Q: What does DFT (PBEsol) give for Li$_2$Al$_2$GeO$_6$ (No. 12)?
A: The calculated smallest direct gap is 5.056 eV.

Q: What does HLE16 give for Ba$_2$BiTaO$_6$ (No. 12) (-1.5% biaxial strain parallel to (010))?
A: The calculated smallest direct gap is 3.032 eV.
Experimentally, Ba2BiTaO6 (R-3) has a band gap of 3.2 eV (film, 40 nm, optical absorption).

Q: What does HSE06+D3 give for GaBr$_2$I (No. 12) (cell parameters taken from ScBr$_2$I)?
A: The calculated smallest direct gap is 2.875 eV, the shear modulus (Hill average) is 4.91 GPa, the Young's modulus (Hill average) is 12.35 GPa and the Poisson's ratio (Hill average) is 0.258.

Q: What does BLYP+D3(BJ) give for C6H2Br2N2O (P212121) (at 3 GPa)?
A: The calculated smallest direct gap is 1.726 eV.

Q: What does DD-r2SCANH give for CdGaSiN$_3$ (No. 9)?
A: The calculated smallest direct gap is 4.000 eV and the median energy of the optical transitions is 9.687 eV.

Q: What does WC give for BeCdHgSe$_3$ (No. 156) (-0.5% biaxial strain parallel to (0001))?
A: The calculated smallest direct gap is 0.188 eV.

Task: estimate the vdW-DF-cx result for tetragonal CHN (I4mm) (at 1 GPa).
Answer: calculated smallest direct gap 6.117 eV

Task: estimate the rVV10 result for hexagonal molybdenum ditelluride (+1.5% (11$\bar{2}$0) biaxial strain, out-of-plane dimension fixed).
Answer: calculated smallest direct gap 0.895 eV
When MoTe2 (P63/mmc) is measured, the smallest direct gap is 1.06 eV (roughly, as the A exciton's energy, at an unstated temperature, by spectroscopic ellipsometry, on exfoliated multilayer flakes).

Task: estimate the HISS result for C$_2$H$_8$NO$_2$P (No. 14).
Answer: calculated smallest direct gap 7.987 eV and hole mass (harmonic mean over directions) 1.810 m_e

Task: estimate the DD-r2SCANH result for ferroelectric lithium niobate.
Answer: calculated smallest direct gap 5.696 eV
In experiments on it, the smallest direct gap is 4.3 eV (single crystal, 298 K, direct transition).

Q: What does AM05 give for Ba$_2$ZnF$_6$ (No. 139)?
A: The calculated smallest direct gap is 5.950 eV.

Task: estimate the hybrid DFT (HSE06) result for ordered CsZnAs$_{0.5}$P$_{0.5}$ (No. 187).
Answer: calculated smallest direct gap 1.139 eV and median energy of the optical transitions 4.355 eV

Task: estimate the DD-RSH-CAM result for tetracyanoethylene (No. 14) (-0.8% biaxial strain parallel to (010)).
Answer: calculated smallest direct gap 4.494 eV

Task: estimate the hybrid DFT (HSE06) result for 21H-SiC (P3m1) (-1% biaxial strain in the (0001) plane).
Answer: calculated smallest direct gap 3.705 eV, energy relative to the unstrained cell 4.137 meV/atom and mean in-plane stress, positive in tension -6.568 GPa
Measurements on unstrained SiC (3C, F-43m) find a smallest direct gap of 6.0 eV (298 K).

Task: estimate the HSE06+D3(BJ) result for C$_4$H$_6$N$_2$O$_4$ (No. 2) (at p = 3 GPa).
Answer: calculated smallest direct gap 4.686 eV and hole mass (harmonic mean over directions) 4.073 m_e

Q: What does r2SCAN+D3(BJ) give for C$_7$H$_{12}$Cl$_6$N$_6$O$_6$ (No. 5) (at p = 1 GPa)?
A: The calculated smallest direct gap is 4.336 eV.

Task: estimate the hybrid DFT (HSE06) result for LiCaBi (P63/mmc).
Answer: calculated smallest direct gap 1.029 eV

Q: What does r2SCAN+rVV10 give for Cs2Li2NiPdSe4 (Pmm2)?
A: The calculated smallest direct gap is 1.011 eV.

Task: estimate the WC result for strontium pyroniobate (No. 12).
Answer: calculated smallest direct gap 4.272 eV
Experimentally, Sr2Nb2O7 (layered perovskite, Cmc21) has a band gap of 3.9 eV.

Task: estimate the DFT (r2SCAN) result for hafnium disulfide (No. 164) (cell parameters taken from HfSe$_2$).
Answer: calculated smallest direct gap 2.294 eV

Q: What does hybrid DFT (HSE06) give for ordered In$_{0.25}$Ga$_{0.75}$As$_{0.5}$P$_{0.5}$ (No. 25)?
A: The calculated smallest direct gap is 1.508 eV.

Q: What does hybrid DFT (HSE06) give for GaSiP (No. 160)?
A: The calculated smallest direct gap is 2.072 eV and the hole mass (harmonic mean over directions) is 0.273 m_e.

Task: estimate the HSE06+D3 result for C$_{26}$H$_{10}$F$_2$N$_4$S$_2$ (No. 2).
Answer: calculated smallest direct gap 0.961 eV

Q: What does HSE06+D3 give for C$_6$H$_{18}$BGaO (No. 14) (at p = 0.5 GPa)?
A: The calculated smallest direct gap is 6.954 eV and the hole mass (harmonic mean over directions) is 3.848 m_e.